Formula  Space group  System  Theory  Remark  Result  lab value
(101) AgInGeSe4 surface  No. 82  -  r2SCAN meta-GGA  -  surface energy 0.4 J m-2  -
TlZnAsO4  No. 4  -  r2SCAN meta-GGA  -  electronic dielectric constant 3.54; min ω_opt(Γ) 33 1/cm; wavenumber of the highest vibrational mode at the Brillouin zone center with TO–LO splitting 881 1/cm; lowest IR-active phonon frequency 33 1/cm; birefringence in the static limit 0.76  -
AgSbSiO5  Pnna  gap: G0W0, wavelength: 589, thickness: 500  r2SCAN with independent particles and G0W0's gap, where absorption reaches 1 per μm  0.93 eV above the gap  absorption onset (α = 1 μm⁻¹) 5.61 eV  -
(102) CuCd2BSe4 surface  No. 82  -  r2SCAN meta-GGA  -  surface energy 0.3 J m-2  -
CuCdAlS3  Cm  -  DD-r2SCANH with spin-orbit coupling  -  difference between the lowest direct and fundamental band gaps (E_dir − E_g) in DD-r2SCANH 0.00 eV  -
KSr(CO3)F  No. 187  -  HSE06 hybrid DFT  -  computed direct gap E_g^dir 5.91 eV  optical gap = 6.36 eV (single crystal, UV transmission cut-off wavelength)
BiNiO(AsO4)  P-1  (10-1) surface  r2SCAN meta-GGA  -  surface energy 0.7 J m-2  -
(101) HfMoSi surface  No. 62  -  r2SCAN+rVV10  -  surface energy 2.8 J m-2  -
Li4SrPt  No. 51  -  r2SCAN meta-GGA  -  RMS Fermi velocity v_F,rms 5.26 10⁵ m/s; plasma frequency along the a axis 4.06 eV; b-axis plasma frequency 3.44 eV; Drude plasma frequency for E ∥ c 3.24 eV  -
K5AsS4Br2  No. 38  -  r2SCAN meta-GGA  -  r2SCAN electronic dielectric constant 2.93  -
PdSe2  No. 15  -  HSE06 hybrid DFT  -  total magnetic moment per atom 0.0 μ_B/atom  -
GePN3  No. 4  -  an independent-particle absorption spectrum (r2SCAN, shifted to HSE06's gap)  -  computed absorption onset relative to the band gap 0.06 eV; refractive-index anisotropy at 589 nm 0.109; refractive index at 589 nm 2.05  -
AlN  -  -  a model fitted to full electron-phonon transport (PBEsol, on bands fitted to HSE06's)  -  optimal orientation-averaged p-type S²σ from a model fitted to full e-ph matrix elements 18 μW/(cm K²)  -
V7Co  Im-3m  -  r2SCAN meta-GGA  -  maximum on-site magnetic moment 1.05 μ_B; μ_0M_s 0.10 T; absolute spin polarisation at the Fermi level 38 %; energetic preference for ferromagnetism over the lowest-lying alternative ordering 39 meV per magnetic atom  -
Ga7AlN8  No. 156  window: 100 450  HSE06 hybrid DFT  -  wavenumber of the most intense Raman band in the 100–450 cm⁻¹ region at the HSE06 level 145 1/cm; HSE06-calculated scattering efficiency S of the strongest Raman band in the 100–450 cm⁻¹ region 5.7 10⁻⁹ per cm and steradian; HSE06-calculated total Raman efficiency S_tot in the 100–450 cm⁻¹ window without LO lines 12.8 10⁻⁹ per cm and steradian; fraction of the full spectrum's integrated Raman intensity due to the strongest line from 100 to 450 cm⁻¹, calculated with HSE06 5 %; highest Γ-point phonon frequency without LO–TO splitting (HSE06) 725 1/cm  -
Ba3Zn4  No. 71  spin-orbit: if heavy  phonons alone in r2SCAN, at 300 K  -  intrinsic (phonon-limited) resistivity ρ_e-ph at T = 300 K (r²SCAN plus SOC correction, if any) 78.16 μΩ cm; electron mean free path λ at 300 K (r2SCAN, with any SOC correction) 3.2 nm  -
Cu2Al2Se3S  C2  -  r2SCAN+rVV10  -  pressure coefficient of the mean refractive index 0.46 10⁻³ per GPa; max. stress optical coefficient (SOC) 27.11 per TPa; maximum M_2 (longitudinal acoustic mode) 4.90 10⁻¹⁵ s³/kg; highest value of the Brillouin figure n⁷p²/(ρv) 136.6 10⁻⁹ m² s/kg  -
Cd3Te2S  No. 156  -  r2SCAN+rVV10  -  total magnetic moment per atom 0.0 μ_B/atom  -
AgAl3As2Te2  No. 115  -  HSE06 hybrid DFT  -  hole Fermi surface complexity factor (HSE06) 2.1; hole mass m_h along the lowest-mass direction with the HSE06 hybrid functional 0.46 mₑ; m_h* in the heaviest direction (HSE06) 2.91 mₑ; minimum vertical separation between the two highest valence bands near the VBM (HSE06) 0.14 eV; assured N_v*K* for holes (HSE06) 0.9; assured DOS mass m_d* for holes from HSE06 0.54 mₑ  -
(010) CaBe2Te3 surface  No. 44  -  r2SCAN meta-GGA  -  surface energy 0.3 J m-2  -
AgGaTeS  No. 24  -  r2SCAN meta-GGA  -  cell volume per atom 26 A^3/atom  -
Li2PbMgO4  No. 31  -  DD-RSH-CAM with spin-orbit coupling  -  computed DD-RSH-CAM minimum direct gap minus fundamental gap 0.00 eV  -
Nb2VC2  R-3m  (0001) surface  r2SCAN meta-GGA  -  surface energy 2.4 J m-2  -
(11-20) MnCo3Si4 surface  No. 146  -  r2SCAN meta-GGA  -  surface energy 2.1 J m-2  -
(110) V6CoNi surface  No. 200  without spin polarization  r2SCAN meta-GGA  -  surface energy 3.4 J m-2  -
ScZr7  No. 187  spin-orbit: if heavy  anisotropic Eliashberg theory in r2SCAN  -  anisotropic Eliashberg T_c (r2SCAN, with any spin-orbit correction) 0.2 K  -
(230) Mg2InSbN4 surface  No. 31  -  r2SCAN meta-GGA  -  surface energy 1.4 J m-2  -
Sr2Ir2Ge  No. 71  -  Meep, on r2SCAN  -  dense L/S contrast of the mask 96.1 %; mask-induced best-focus difference between two pitches 7.6 nm  -
Ge3Te4  No. 12  -  r2SCAN meta-GGA  -  shear modulus 10 GPa; modulus of elasticity 26 GPa  -
CuAsS2  No. 62  -  HSE06+D3  -  enthalpy of formation -0.2 eV atom⁻¹  -
ZnAl4  No. 166  -  G0W0@r2SCAN  -  G0W0 electron lifetime at 2 eV 16.1 fs; G0W0 electron inelastic scattering length at 2 eV 23.0 nm; G0W0 electron inelastic scattering length at 5 eV 4.5 nm; G0W0 hole lifetime at 2 eV 11.3 fs; hot-hole inelastic mean free path λ_h at 2 eV from one-shot GW 15.1 nm  -
MgInF5  No. 15  -  r2SCAN meta-GGA  -  density 4.26 g/cm³; decomposition energy ΔE_d (compound minus competing phases) 20 meV/atom; atomization energy per atom 4.43 eV atom⁻¹  -